Formula & Symmetry & Case & Theory & Remark & Result & lab value \\
\hline
TiGeO4 & P21/c & - & SCAN & - & mean atomic volume 9.9 Å^3/atom & - \\
L12 PdCu3 & Pm-3m, #221 & (111) facet, 6.4 Å film & DFT (LDA) & doubtful: it includes the strain energy of another functional's geometry & E_surf 1.93 J/m² & - \\
gallium(II) sulfide & R-3m, #166 & 2D slab, 2 layers & PET-MAD-S 1.6+D3(BJ) (machine-learned potential) & - & cleaving energy 0.34 J/m² & - \\
ordered In0.75Al0.25P & Amm2, #38 & - & DFT-r2SCAN & - & maximum zone-centre vibrational frequency of the computational cell 393.2 1/cm & - \\
B1 strontium sulfide & - & (001) facet, 14.8 Å film & PET-OMAD-S (machine-learned potential) & - & E_surf 0.42 J/m² & - \\
AlBN2 & P3m1, #156 & - & DFT-PBE & - & cell parameter a 2.870 angstrom; lattice parameter c 4.682 angstrom; mass density 3.271 g/cc; avg. NN distance rNN 1.649 angstrom; mean nearest-neighbour distance of N 1.632 angstrom & - \\
Au2CuSn3 & R-3c & - & DFT-PBE & doubtful: it includes the strain energy of another functional's geometry & formation enthalpy -0.02 eV atom⁻¹ & - \\
Li4Zn4AsP3 & P-43m, #215 & - & DFT-PBE & - & electron effective mass 0.25 m0 & - \\
zinc-blende cadmium telluride & F-43m, #216 & (110) facet, 11.4 Å film & HSE06@PBE & - & conduction band minimum below the vacuum level 3.58 eV & CdTe (F-43m): electron affinity 4.28 eV \\
NaCl-type magnesium selenide & - & - & DFT (LDA) & - & mean atomic volume 19.6 Å^3/atom & - \\
In4AlGa3S3Se5 & Pm & - & PET-OMAD-S+D3(BJ) (machine-learned potential) & - & bulk modulus B 37 GPa & - \\
CsCl-type nickel monoaluminide & - & (110) facet, 16.4 Å film & DFT-r2SCAN & - & calculated band-gap energy 0.00 eV & bulk NiAl (CsCl structure, Pm-3m): band gap 0 eV (metallic, no gap) \\
GaAlO3 & R-3, #148 & (11-20) facet, 7.4 Å film & DFT-PBE & - & ionization energy 7.02 eV & - \\
Zn3CoBr8 & - & sheet & PET-OMat-S (machine-learned potential) & doubtful: the cell and its end members may not have kept one structure & E_mix (reference: CoBr2 and ZnBr2 sheets of the same type) -1.983 meV atom⁻¹ & - \\
antifluorite rubidium selenide & Fm-3m, #225 & (110) facet, 17.2 Å film & DFT-PBE & - & calculated lowest direct bandgap 1.601 eV & - \\
zirconium nitride & P63/mmc, #194 & (10-10) facet, 5.5 Å film & DFT-PBEsol & - & avg. NN distance rNN 2.188 angstrom; distance between the top and bottom atomic planes of the slab 4.045 angstrom; closest atom–atom distance 2.169 angstrom & - \\
Ni3AgIn8 & P422, #89 & - & SevenNet-0 (machine-learned potential) & - & bulk modulus B 51 GPa & - \\
SnZnSe2 & R3m, #160 & point defect Al_{Zn}, 14.3% Al & DFT (LDA) & - & calculated largest Eg near the Fermi energy 0.292 eV; calculated E_LUMO − E_HOMO 0.000 eV & - \\
Sr2Cu6P5 & I4/mmm, #139 & (101) facet, 4.1 Å film & r2SCAN+D4+SOC & - & electronic DOS in a window of about ±0.2 eV centered on the Fermi energy 0.243 states/eV per atom & - \\
Co3NiSi8 & I4/mmm & neutral Ni interstitial, 24-atom cell & DFT (LDA) & - & maximum atomic displacement in the host lattice 0.121 angstrom & - \\
bismuth bromide & C2/m, #12 & 2D slab, 2 layers & HSE06@PBE & - & ionization energy 7.64 eV & - \\
YPtCd & - & (110) film, about 8 Å thick & DFT-PBEsol & - & E_vac − EF 3.89 eV & - \\
germanium phosphide & - & point defect As_{Ge} (site 3 of 3) in a sheet, 1 in 18 & DFT-PBEsol & - & substitutional energy 1.22 eV & - \\
TiSnTe4 & Imma & (110) surface, 8.5 Å film & AM05 & doubtful & E_vac − EF 5.14 eV & - \\